Computed values

crystal  space group  system  functional  remark  result  experiment
tetragonal YMnFeGe$_2$  I$\bar{4}$m2  -  LAK  -  electronic DOS in a window of about ±0.4 eV centered on the Fermi energy 0.531 states/eV per atom; spin polarization near E$_F$ -35.71 %; highest spin moment of any atom 3.580 μB  -
rhombohedral Ge$_3$In$_2$S$_6$  R3m  constrained to the Ge$_3$Bi$_2$S$_6$ lattice  r2SCAN  -  electronic DOS in a window of about ±0.4 eV centered on the Fermi energy 0.165 states/eV per atom  -
orthorhombic V$_3$PdCu  Fmm2  -  AM05  -  electronic DOS in a window of about ±0.4 eV centered on the Fermi energy 0.937 states/eV per atom  -
orthorhombic La$_2$Cu  Pnnm  -  BLYP  -  electronic DOS in a window of about ±0.4 eV centered on the Fermi energy 1.731 states/eV per atom  -
monoclinic Ta$_4$NiIr$_7$  C2/m  -  HSE06  -  electronic DOS in a window of about ±0.4 eV centered on the Fermi energy 0.374 states/eV per atom; ΔE$_{mix}$ vs. Cmmm TaIr$_2$ and Cmmm TaNi$_2$ -10.16 meV per atom  -
monoclinic VAu$_4$  C2/m  -  HSEsol  -  electronic DOS in a window of about ±0.4 eV centered on the Fermi energy 0.218 states/eV per atom; highest spin moment of any atom 2.506 μB  VAu4 (I4/m): ordered moment = 1 μB (for V, pulsed-field magnetization)
orthorhombic ScRhCuSi$_2$  F222  -  r2SCAN-L  -  electronic DOS in a window of about ±0.4 eV centered on the Fermi energy 0.566 states/eV per atom  -
trigonal Mo$_3$AlCN  P$\bar{3}$m1  -  r2SCAN+SOC  -  electronic DOS in a window of about ±0.4 eV centered on the Fermi energy 0.743 states/eV per atom  -
tetragonal YRhSi  P4/nmm  -  HSE03  -  electronic DOS in a window of about ±0.4 eV centered on the Fermi energy 0.466 states/eV per atom  -
tetragonal Y$_6$Co$_4$NiPd  I4/mmm  uniaxially strained by +1.2% along [100]  HISS  -  electronic DOS in a window of about ±0.4 eV centered on the Fermi energy 0.454 states/eV per atom; spin polarization near E$_F$ 15.00 %; highest spin moment of any atom 1.632 μB; strain energy E$_s$ 1.203 meV per atom; applied uniaxial stress (σ > 0 for tension) 1.379 GPa  -
PtGaGe  F-43m  -  HSE06  doubtful  electronic DOS in a window of about ±0.4 eV centered on the Fermi energy 0.304 states/eV per atom  -
monoclinic Al$_6$C$_3$Te$_2$S  C2  -  r2SCAN  -  electronic DOS in a window of about ±0.4 eV centered on the Fermi energy 0.159 states/eV per atom; highest Γ-point phonon frequency of the simulation cell 662.9 cm⁻¹; ΔE$_{mix}$ vs. P$\bar{4}$m2 Al$_2$CS and P$\bar{4}$m2 Al$_2$CTe 32.23 meV per atom  -
monoclinic InGa$_4$As$_2$N$_2$Sb  Cm  -  r2SCAN  -  electronic DOS in a window of about ±0.4 eV centered on the Fermi energy 0.089 states/eV per atom; ΔE$_{mix}$ vs. Cm InGa$_4$As$_4$Sb and Cm InGa$_4$N$_4$Sb 72.67 meV per atom  -
hexagonal SrSi$_2$ (strontium disilicide)  P6$_3$/mmc  -  AM05  -  electronic DOS in a window of about ±0.4 eV centered on the Fermi energy 0.303 states/eV per atom  -
monoclinic La$_4$Sn$_3$Ge  Cm  -  r2SCAN  -  electronic DOS in a window of about ±0.4 eV centered on the Fermi energy 0.721 states/eV per atom; highest Γ-point phonon frequency of the simulation cell 151.6 cm⁻¹; ΔE$_{mix}$ vs. Cmcm LaSn and Cmcm LaGe 19.01 meV per atom  -
orthorhombic V$_6$Cr$_3$Mo  Amm2  -  r2SCAN  -  electronic DOS in a window of about ±0.4 eV centered on the Fermi energy 1.142 states/eV per atom; highest Γ-point phonon frequency of the simulation cell 311.1 cm⁻¹; ΔE$_{mix}$ vs. I4/mmm V$_3$Cr$_2$ and I4/mmm V$_3$Mo$_2$ 16.56 meV per atom  -